First-principles data

At the r2SCAN+rVV10 level, Ag2PtBr6 (R-3) shows an atomic volume of 26.0 Å^3/atom.

In experiments on GeO2 (P42/mnm), the volume is 9.23 Å³/atom (diffraction). At the r2SCAN+rVV10 level, GeO2 (P41212) shows an atomic volume of 14.0 Å^3/atom.

In the lab, ClInS4Sb2 (C2/m) shows a volume of 24.32 Å³/atom (293 K, diffraction). At the r2SCAN+rVV10 level, ClInS4Sb2 (C2/m) shows an atomic volume of 24.3 Å^3/atom.

When Al2Se3 (Cc) is measured, the volume is 24.63 Å³/atom (diffraction). At the r2SCAN+rVV10 level, Al2Se3 (Cc) shows an atomic volume of 24.8 Å^3/atom.

According to DFT-PBEsol, NbSi (Cmcm) has an atomic volume of 15.1 Å^3/atom.

At the DFT-r2SCAN level, BeF5Sc (I-4) shows an atomic volume of 12.1 Å^3/atom.

At the DFT-PBEsol level, AgAl2 (I4/mmm) shows an atomic volume of 16.3 Å^3/atom.

When Mn3ZnN (Pm-3m) is measured, the volume is 11.88 Å³/atom (diffraction). At the DFT-r2SCAN level, antiperovskite Mn3ZnN (Pm-3m) shows an atomic volume of 12.3 Å^3/atom.

According to r2SCAN+rVV10, SbTiZr (I4/mmm) has an atomic volume of 20.4 Å^3/atom.

At the DFT (LDA) level, Re3Tc (P63/mmc) shows an atomic volume of 14.2 Å^3/atom.

According to r2SCAN+rVV10, Ag3LuS6Sc2 (P-31m) has an atomic volume of 19.4 Å^3/atom.

When CuI (F-43m) is measured, the volume is 27.74 Å³/atom (diffraction). At the r2SCAN+D4 level, CuI (P4/nmm) shows an atomic volume of 26.5 Å^3/atom.

At the DFT-r2SCAN level, AlNaSn (P4/nmm) shows an atomic volume of 25.2 Å^3/atom.

According to r2SCAN+rVV10, Br2LiPr (P63/mmc) has an atomic volume of 24.1 Å^3/atom.

According to DFT-PBEsol, SrAuSn3 (P4/nmm) has an atomic volume of 27.5 Å^3/atom.

According to r2SCAN+rVV10, Au4BaK (P6/mmm) has an atomic volume of 27.1 Å^3/atom.